Computed values

We ran GW (G0W0@r2SCAN) on PtS2 [R-3m] and found that its calculated band-gap energy is 2.23 eV. In the lab, PtS2 (P-3m1) shows a band gap of 0.95 eV (layer-type structure).
We ran r2SCAN on SrCuSe2 [Cmcm] and found that its mass density is 4.878 g/cm^3, its avg. NN distance r_NN is 2.542 Å, its lattice parameter along the a axis is 4.300 Å, its cell length b is 20.36 Å, its unit-cell parameter c is 4.806 Å and its average distance from the Se site to its first coordination shell is 2.390 Å.
We ran DD-PBE0 on β-acetonitrile (C2H3N) (at a pressure of 6 GPa) and found that its calculated smallest valence-to-conduction band gap at the same k-point is 9.377 eV.
When Ni7Mg [Fm-3m] (+0.5% biaxial strain in the (001) plane) is calculated with PBEsol, the density of states within about 0.2 eV of the Fermi energy is 1.269 states/eV per atom, the spin polarisation of the electronic states near the Fermi level is -63.42 %, the max. atomic spin moment m_s is 0.443 Bohr magnetons, the MAE (positive for easy axis) is 0.002 meV/atom, the magnetocrystalline anisotropy energy per unit volume (positive values favor an easy axis) is 0.036 MJ/m³ and the orbital moment m_orb of the most strongly magnetic element is 0.033 Bohr magnetons.
We ran r2SCAN on FeH3 [#221] and found that its elastic stiffness coefficient c12 is 105.9 GPa, its elastic stiffness coefficient c44 is 128.9 GPa, its max. atomic spin moment m_s is 0.819 Bohr magnetons, its ν_H is 0.232, its polycrystalline longitudinal elastic wave velocity v_l is 8.685 km s⁻¹ and its polycrystalline transverse sound velocity is 5.133 km s⁻¹.
We ran PET-OMat-S (machine-learned potential) on scheelite ZrGeO4 (-1% isotropic strain within the (001) plane) and found that its atomic volume is 10.6 A^3/atom. Experimentally, unstrained ZrGeO4 (I41/a) has a volume of 10.41 Å³/atom (diffraction).
When NdHI2 [#160] is calculated with rVV10+SOC (remark: not the ground state), the total magnetic moment per atom is 0.74 Bohr magnetons per atom.
We ran r2SCAN on BaAgNiAl5 [#12] (+0.75% uniaxial deformation along [010]) and found that its maximum first-shell Ni–neighbour separation r_max is 2.514 Å and its average transverse strain is -0.126 %.
We ran TASK on Ba2TiSnO6 [P4/mmm] (+1.8% shear strain between [001] and [110]) and found that its calculated smallest valence-to-conduction band gap at the same k-point is 3.738 eV.
When Ag2FeSiS4 [#7] (parallel spin alignment) is calculated with PBEsol, the atomic volume is 19.9 A^3/atom.
We ran PBEsol+D3(BJ) on Sr2Bi2O2Se3 [#12] (+1.5% isotropic strain within the (001) plane) and found that its calculated smallest valence-to-conduction band gap at the same k-point is 1.233 eV.
We ran HSE06 on SrCaAg2AsP [#164] and found that its atomic volume is 23.0 A^3/atom.
We ran PBEsol on In5GaAs2Sb4 [#6] (+0.5% uniaxial deformation along [010]) (remark: doubtful) and found that its density of states within about 0.4 eV of the Fermi energy is 0.468 states/eV per atom.
When BaCaSb [#129] is calculated with PBEsol+D3(BJ), the density of states within about 0.2 eV of the Fermi energy is 1.505 states/eV per atom.
We ran mBEEF on monoclinic NiWO4 (+4.5% uniaxial deformation along [010]) and found that its total magnetic moment per atom is 0.33 Bohr magnetons per atom.
When Ga5NPAs3 [Imm2] is calculated with HSE06, the calculated band-gap energy is 0.93 eV.
When Fe6C3N2 [#166] (at the lattice parameters of Al6C3N2) is calculated with r2SCAN, the total magnetic moment per atom is 1.41 Bohr magnetons per atom.
When CaAg2S2 [#141] is calculated with SevenNet-0 (machine-learned potential), the ΔH_f is -0.85 eV per atom.
We ran SevenNet-0 (machine-learned potential) on IrHgSe4 [P2/m] and found that its lowest zone-centre optic mode frequency (negative when imaginary) is 34.46 1/cm.
When Zr2TaNbGe2 [#71] (-2.4% isotropic strain within the (001) plane) is calculated with r2SCAN, the atomic volume is 18.0 A^3/atom.
When HfW3C2N2 [R-3m] is calculated with PBEsol, the atomic volume is 10.6 A^3/atom.
We ran r2SCAN+D3(BJ) on Hf2SnS4Se2 [P3m1] (at 2 GPa) and found that its atomic volume is 22.3 A^3/atom.
We ran PET-OMat-S (machine-learned potential) on Y2Ni2Ga3 [#12] (remark: without LO-TO splitting) and found that its ω_max(Γ) is 220 1/cm.
When Ta2TiSiC4 [#156] is calculated with r2SCAN, the mass density is 7.831 g/cm^3, the avg. NN distance r_NN is 1.997 Å, the lattice parameter along the a axis is 3.324 Å, the unit-cell parameter c is 10.77 Å and the mean bond length between the Ta site and its 4 nearest neighbours is 2.063 Å.